MACE-MPA-0 (machine-learned potential) gives PaSb2 (P4/nmm) a volume per atom of 27.3 Å^3/atom. PBEsol gives ordered HfSn0.5Si0.5O4 (I-4m2) a volume per atom of 11.8 Å^3/atom. PBE+D3 gives orthorhombic magnesium silicon nitride a volume per atom of 10.8 Å^3/atom. PBEsol predicts that Na3MnCAsO7 (P21/m) has a volume per atom of 12.6 Å^3/atom. PET-OMat-S (machine-learned potential) predicts that Sc3B5AsP7 (Pm) has a volume per atom of 15.7 Å^3/atom. SCAN predicts that ordered Sn0.5Si0.25Ge0.25O2 (Immm) has a volume per atom of 10.3 Å^3/atom. PBEsol gives ScMn2 Laves phase a volume per atom of 13.3 Å^3/atom. GFN1-xTB (tight binding) predicts that ordered In0.75Al0.25N (Pm) has a volume per atom of 16.1 Å^3/atom. r2SCAN gives YBi2O4Br (P4/mmm) a volume per atom of 17.4 Å^3/atom. Experiment gives it a volume of 17.10 Å³/atom (diffraction). PET-MAD-S 1.6 (machine-learned potential) predicts that Ta2Nb2Mo2C3 (C2/m) has a volume per atom of 13.4 Å^3/atom. PBEsol gives ordered Cs2Hf0.5Zr0.5I0.5Br5.5 (Cm) a volume per atom of 35.7 Å^3/atom. PBE gives Ba2ZrRuO6 (C2/m) a volume per atom of 14.4 Å^3/atom. SevenNet-l3i5 (machine-learned potential) gives ordered NbAs0.25P0.75 (C2) a volume per atom of 16.6 Å^3/atom. r2SCAN predicts that BeCd4Se2Te3 (Cm) has a volume per atom of 29.8 Å^3/atom. PET-OMat-S+D3(BJ) (machine-learned potential) predicts that α-MgCl2 (R-3m) has a volume per atom of 22.0 Å^3/atom. Experimentally, it has a volume of 21.88 Å³/atom (diffraction). LDA predicts that MoSTe (Cm) has a volume per atom of 21.2 Å^3/atom. PET-MAD-S 1.6 (machine-learned potential) predicts that Al5GaNP2As3 (Cm) has a volume per atom of 19.8 Å^3/atom. PBE+D3(BJ) gives ordered BiSbTe0.25Se2.75 (Pm) a volume per atom of 27.7 Å^3/atom. PBE gives B20 nickel monosilicide a volume per atom of 11.5 Å^3/atom. Experimentally, NiSi (Pnma) has a volume of 12.10 Å³/atom (diffraction). LDA gives KBiF6 (P42/mcm) (remark: doubtful: it relaxed to a cell whose proportions differ from the given one's by over 8%) a volume per atom of 15.9 Å^3/atom. In experiments on KBiF6 (P-4c2), the volume is 17.33 Å³/atom (diffraction). MACE-MPA-0 (machine-learned potential) predicts that Ga3AsSb2 (Imm2) has a volume per atom of 27.7 Å^3/atom. SevenNet-l3i5 (machine-learned potential) predicts that Sc2AgAl (Fm-3m) has a volume per atom of 20.4 Å^3/atom. PBE gives pilsenite (Bi4Te3) a volume per atom of 36.0 Å^3/atom. In the lab, it shows a volume of 34.22 Å³/atom (diffraction). PET-OMat-S (machine-learned potential) gives wurtzite cadmium selenide (P63mc) a volume per atom of 29.9 Å^3/atom. Experimentally, it has a volume of 28.05 Å³/atom (diffraction).